DFT-PBE gives AgAlCoCu [No. 119] (+2% biaxial strain in the (001) plane, other dimensions held) a net magnetization of 0.00 μB/atom. PET-OMat-S (machine-learned potential) predicts that AgCa2Co [No. 123] has a formation energy from the elements of 0.07 eV/atom. SevenNet-0 (machine-learned potential) gives AsGaInP [No. 24] a bulk modulus K of 59 GPa. r2SCAN0 predicts that cubic perovskite CsCaF3 [Pm-3m] has a calculated energy gap of 10.58 eV. PET-OMat-S (machine-learned potential) predicts that Pt3Cd3Pb2 [Pmm2] has a mean atomic volume of 21.7 Å^3/atom. DFT-PBEsol gives PtNiCu3 [R3m] (+1% biaxial strain in the (0001) plane) a D(E) averaged from about 0.2 eV below to about 0.2 eV above E_F of 0.783 states/eV per atom, a spin polarization near the Fermi level of -44.05 %, a largest on-site spin moment of 0.431 μ_B, a strain-induced change in total energy of 2.980 meV atom⁻¹ and an average of the two in-plane principal stresses (tension taken as positive) of 3.823 GPa. DFT-PBEsol gives CoF6K2Pd [No. 123] (remark: doubtful: a missing or small moment may come from starting with too little spin, or none) a net magnetization of 0.26 μB/atom. r2SCANh gives ordered Si0.5Ge0.25Sn0.25 [No. 156] (-1% biaxial strain in the (0001) plane) a calculated min. direct gap of 0.377 eV. PBE+D3(BJ) predicts that HgSeSnTe [No. 160] has a mass density of 6.688 g/cm^3, a mean nearest-neighbour (NN) spacing of 2.787 Å, a unit-cell edge length a of 4.352 Å, a c of 23.88 Å and a mean bond length between the Hg site and its 4 nearest neighbours of 2.776 Å. DFT-PBEsol predicts that ordered Hf0.5Ti0.5Si [No. 166] has a mean atomic volume of 17.1 Å^3/atom. GW (G₀W₀@PBE) predicts that potassium hexafluoroplatinate [No. 164] has a calculated min. direct gap of 6.537 eV. HSE06@PBE gives BrIn2N [No. 160] (at 4 GPa) a calculated min. direct gap of 1.692 eV. BLYP gives BaSnZr2O6 [Amm2] an effective mass of electrons of 0.79 m_e. DFT-PBE gives Co10In3Ga2Si [Pm] a largest on-site spin moment of 1.700 μ_B. PET-OMat-S (machine-learned potential) gives ordered W0.25Mo0.75N [No. 156] (P3m1 order with 12% unlike pairs) a bulk modulus K of 358 GPa. HSE06@PBE gives ordered Mg0.5Zn0.5O [No. 8] (+2% uniaxial strain along [100]) a calculated min. direct gap of 3.581 eV. As measured, Mg0.5Zn0.5O (alloy, P63mc) has a band gap of 4.5 eV (film). DFT-PBEsol gives Au3IPRb [No. 156] a mass density of 7.452 g/cm^3, a mean nearest-neighbour (NN) spacing of 2.590 Å, a unit-cell edge length a of 5.859 Å, a c of 6.254 Å and a mean bond length between the P site and its 3 nearest neighbours of 2.305 Å. DFT-PBEsol predicts that CNNbZr [No. 160] (on the lattice of HfZrCN) has a D(E) averaged from about 0.2 eV below to about 0.2 eV above E_F of 0.349 states/eV per atom and an average v_F of 6.432 10⁵ m/s. MACE-MPA-0+D3(BJ) (machine-learned potential) predicts that CuPt-ordered GaP0.5As0.5 (+1.5% uniaxial strain along [11-20], other dimensions held) has a softest optical mode frequency at q = 0 (negative if unstable) of 73.18 1/cm. PET-OMat-S (machine-learned potential) gives KDyS2 [R-3m] a mean atomic volume of 26.2 Å^3/atom. In experiments on KDyS2 (R-3m), the volume is 25.68 Å³/atom (294 K, diffraction). GFN1-xTB (tight binding) gives AlB7N6P2 [No. 6] (at 0.5 GPa) a mean atomic volume of 11.1 Å^3/atom. GFN1-xTB (tight binding) gives zinc-blende gallium(III) arsenide [No. 216] (-0.75% biaxial strain in the (001) plane) a strain-induced change in total energy of 0.702 meV atom⁻¹ and an average of the two in-plane principal stresses (tension taken as positive) of -0.628 GPa. DFT-PBEsol gives AgScTe2 [No. 160] a mean atomic volume of 28.0 Å^3/atom. DFT-PBEsol predicts that Hf2N2O [No. 139] (remark: doubtful) has a hole effective mass m_h* harmonically averaged over directions of 0.548 m_e.